According to PBE, orthorhombic KHf₂O₃N in Cmcm has a density of 7.98 g/cm³, an energy above competing phases of 18 meV/atom and a cohesive energy of 6.63 eV/atom.

At the PBEsol level, monoclinic LuPaRh₂ in P2₁/c shows a net moment of 0.00 μB/atom.

According to r²SCAN, rhombohedral CsMnBr₂Cl₂ in R3̄ has a volume of 33.9 Å³/atom.

At the r2SCAN+U+rVV10 level, rhombohedral VReBr₆ in R3 shows a volume of 27.4 Å³/atom.

According to r2SCAN+D4, rhombohedral Ag₃BiSe₃ in R3c has a volume of 24.3 Å³/atom.

According to r²SCAN, monoclinic Sc₃Ta₂N₆ in C2/m has a volume of 11.6 Å³/atom.

At the r2SCAN+U level, orthorhombic Fe₂OF₄·2H₂O in Cmce shows a volume of 9.8 Å³/atom.

According to r2SCAN+U, monoclinic Li₂FeGaO₄ in Pc has a volume of 10.9 Å³/atom.

According to HSEsol, trigonal CsAu₃S₂ in P3̄m1 has a theoretical band gap of 2.66 eV.

At the r2SCAN+rVV10 level, tetragonal Cs₂SrICl₃ in P4/nmm shows a theoretical band gap of 4.61 eV.

According to PBE, orthorhombic K₂ZnTe₂ in Ibam has a theoretical least direct gap of 2.06 eV. As measured, it has a band gap of 3.0 eV (powder, optical).

At the r²SCAN level, cubic gadolinium borate in Pm3̄m shows a largest atomic moment of 6.90 μB, a magnetisation of 0.00 T and a lead of parallel spins over the best other order of -2.5 meV per magnetic atom. As measured, GdBO3 (C2/c) has a saturation moment per atom of 1.32 μB (powder, 2 K, magnetisation saturated in 9 T).

According to r²SCAN, tetragonal EuPd₂Sb₂ in P4/nmm has a largest atomic moment of 6.85 μB, a magnetisation of 0.00 T, a size of the spin polarisation at Fermi level of 0.0 % and a lead of parallel spins over the best other order of -7 meV per magnetic atom.

At the r²SCAN level, monoclinic NiHf₂S₄ in C2/m shows a density of 7.16 g/cm³, an energy above competing phases of 106 meV/atom, a cohesive energy of 5.61 eV/atom and a states at Fermi level of 0.20 per eV per atom.

According to r2SCAN+rVV10, monoclinic NiTi₂S₄ in Cm has a density of 3.98 g/cm³, an energy above competing phases of -2 meV/atom and a cohesive energy of 5.23 eV/atom.

At the r²SCAN level, CaTi3Bi4 in Fmmm shows a volume of 24.4 Å³/atom.